Calculated properties

- Na3RuBr7 (Cm): r2SCAN+rVV10 electron DOS effective mass 3.7 m_0, Nc at 300 K 1.8e+20 cm⁻³, gap to the next-higher conduction band in the same spin channel 0.07 eV, effective mass (holes) 4.7 m_0, hole DOS effective mass 4.1 m_0, effective DOS Nv (T = 300 K) 2e+20 cm⁻³
- InPS4 (C2/m): r2SCAN+rVV10 elastic modulus c44 6.9 GPa, elastic modulus c55 14.5 GPa, elastic modulus c66 28.4 GPa, elastic modulus c15 3.5 GPa, elastic modulus c25 3.9 GPa, elastic modulus c35 -2.9 GPa
- double perovskite Ba2MgWO6 (Fm-3m): r²SCAN B0 136 GPa [lab value: bulk modulus = 137 GPa (powder, high-pressure equation of state)]
- MnTaNbO6 (P2_12_12): r2SCAN+U bulk modulus divided by modulus of rigidity 2.22, longitudinal wave velocity 6.01 km s⁻¹, vt 3.19 km s⁻¹, mean acoustic wave velocity 3.56 km s⁻¹, characteristic Debye temperature Θ 466 K, minimum phonon thermal conductivity 1.3 W m⁻¹ K⁻¹
- Rb2IrBr2F4 (I4/mmm): r²SCAN average electron effective mass 44.00 m_0
- Mg3ZrPd12 (P4/mmm): r²SCAN optical reflectivity R at 450 nm 60 %, optical reflectivity R at 550 nm 61 %, optical reflectivity R at 633 nm 56 %, optical reflectivity R at 650 nm 56 %
- Ba4Rh2AgZn (P-6m2): r2SCAN+rVV10 elastic modulus c11 49.6 GPa, elastic modulus c12 36.2 GPa, elastic modulus c13 6.2 GPa, elastic modulus c33 24.2 GPa, elastic modulus c44 1.3 GPa
- CoPtZn2 (P4/mmm): r²SCAN average atomic basin volume of cobalt from Bader analysis 11.8 Å³, average atomic basin volume of platinum from Bader analysis 19.2 Å³, average atomic basin volume of zinc from Bader analysis 11.1 Å³
- Ru3Ga2Ge (Cmmm): r²SCAN unscreened Drude plasma energy 6.65 eV, lowest bare plasma energy over all polarisations 6.00 eV, energy of the lowest plasmon mode 1.72 eV, photon-energy span of the clear window above the plasmon 0.00 eV, total solar absorptance of an opaque surface 40 %, daylight transmission at 10 nm thickness 36 %
- Ba2Au6ZnSi (Fm-3m): r²SCAN optical reflectivity R at 450 nm 45 %, optical reflectivity R at 550 nm 27 %, optical reflectivity R at 633 nm 41 %, optical reflectivity R at 650 nm 46 %
- Ba2CaCu2 (P4/mbm): r²SCAN intraband plasma frequency 2.40 eV, vF,rms 3.64 ×10⁵ m/s, ρ·λ 32.2 ×10⁻¹⁶ Ω m², minimum plasma frequency 2.37 eV, maximum Drude plasma frequency 2.41 eV, ρ0λ along the best axis 31.6 ×10⁻¹⁶ Ω m²
- KPbIF2 (Cmcm): HSE theoretical smallest direct band-gap energy Eg,dir 4.37 eV, theoretical Eg^SOC 3.62 eV, theoretical min. direct gap (incl. SOC) 3.67 eV
- CuCo5S8 (F-43m): r²SCAN total magnetic moment per atom 0.14 μB/atom
- CoCrO4 (Cmcm): r2SCAN+U m*h,b 1.9 m_0, mh* along a 1.9 m_0, c-axis hole mass mh,c 3.6 m_0
- Na3Zn4F12 (Im-3): r²SCAN number of 3d electrons per zinc atom in filled states 9.9, zinc 3d band centre (filled states only, Fermi level at zero) -3.60 eV, number of 2p electrons per fluorine atom in filled states 5.8, fluorine 2p band centre (filled states only, Fermi level at zero) -2.51 eV
- C12H11N3 (P21): r2SCAN+rVV10 shifted to the HSE06 gap lowest photon energy with direct absorption coefficient α_dir ≥ 1 μm⁻¹ 3.27 eV, theoretical optical absorption onset relative to Eg 0.02 eV, lowest photon energy with direct absorption coefficient α_dir ≥ 10 μm⁻¹ 3.27 eV, direct optical absorption coefficient α at λ = 589 nm 0.00 per μm, ideal solar cell efficiency η (thickness L = 0.5 μm, direct absorption) 1.9 %
- YCuTe2 (Pnma): r2SCAN+rVV10 effective mass of electrons along the crystallographic b axis 0.29 m_0, electron effective mass me* along the a direction 0.64 m_0, electron effective mass me* along the c direction 4.3 m_0
- melilite-type Sm2Be2GeO7: r²SCAN elastic shear modulus 86.5 GPa, Young's modulus E 221 GPa, Poisson's ratio 0.28, mass density 6.12 g/cc, bulk modulus (K) 163 GPa, Ranganathan–Ostoja-Starzewski anisotropy index 0.05
- SrNi2As2 (I4/mmm): r²SCAN wavelength at the reflectance minimum 400 nm, dip reflectivity R_dip 27 %
- TaMnZn (R-3m): r²SCAN DOS at EF 0.60 per eV per atom
- Ag5Ga3 (P-4m2): r²SCAN unscreened Drude plasma energy 6.41 eV, lowest bare plasma energy over all polarisations 4.89 eV, energy of the lowest plasmon mode 10.02 eV, localized surface plasmon resonance quality factor −ε1/ε2 at 633 nm 0.92, total solar absorptance of an opaque surface 22 %, daylight transmission at 10 nm thickness 20 %
- Tl3ErBi2Se6 (C2/m): r2SCAN+rVV10 average electron effective mass 0.27 m_0
- Ba2CaIn2O6 (I4/mmm): r²SCAN bulk modulus divided by modulus of rigidity 2.38, longitudinal wave velocity 5.28 km s⁻¹, vt 2.74 km s⁻¹, mean acoustic wave velocity 3.07 km s⁻¹, characteristic Debye temperature Θ 362 K, minimum phonon thermal conductivity 0.94 W m⁻¹ K⁻¹
- SrCa2LaIn4 (R-3m): r²SCAN volume-normalized absorption cross section of a small nanosphere in water (400–700 nm) 20 μm²/μm³, volume-normalized absorption cross section of a small nanosphere in water (700–1350 nm) 6.6 μm²/μm³
- Ba2RhZn3Sn4 (P-4m2): r²SCAN product of resistivity and electron mean free path along the least favourable axis 46.2 ×10⁻¹⁶ Ω m²
- RbTlZrBr6 (P-31c): r2SCAN+rVV10 principal component of the electric field gradient at the zirconium site 0.121 ×10²¹ V/m², quadrupole asymmetry parameter for zirconium 0.00, magnitude of e²qQ/h at the Zr site 0.517 MHz, highest ν_NQR(Zr) 0.155 MHz, principal component of the electric field gradient at the bromine site 12.8 ×10²¹ V/m², quadrupole asymmetry parameter for bromine 0.56
- Mo2Cr3C2 (C2/m): r2SCAN+SOC magnetic anisotropy constant K 0.097 MJ/m³, MCA energy 0.045 meV per magnetic atom, total spin magnetisation (μ₀M_spin) 0.13 T
- Mg3SnCl8 (R-3m): r2SCAN+rVV10 theoretical min. direct gap (incl. SOC) 3.81 eV
- La2Rh2In (Immm): r²SCAN elastic modulus c11 130 GPa, elastic modulus c12 71.3 GPa, elastic modulus c13 81.8 GPa, elastic modulus c22 147 GPa, elastic modulus c23 54.1 GPa, elastic modulus c33 122 GPa
- Sc8Ru2Al (Imm2): r²SCAN product of resistivity and electron mean free path along the least favourable axis 56.6 ×10⁻¹⁶ Ω m²
- CaAgIn (Pnma): r²SCAN formation enthalpy -0.46 eV atom⁻¹
- MgRu2Sn (Fm-3m): r²SCAN N_4d(EF) of Ru in states/(eV·Ru atom) 1.46, N_5s(EF) of Sn in states/(eV·Sn atom) 0.034, N_5p(EF) of Sn in states/(eV·Sn atom) 0.19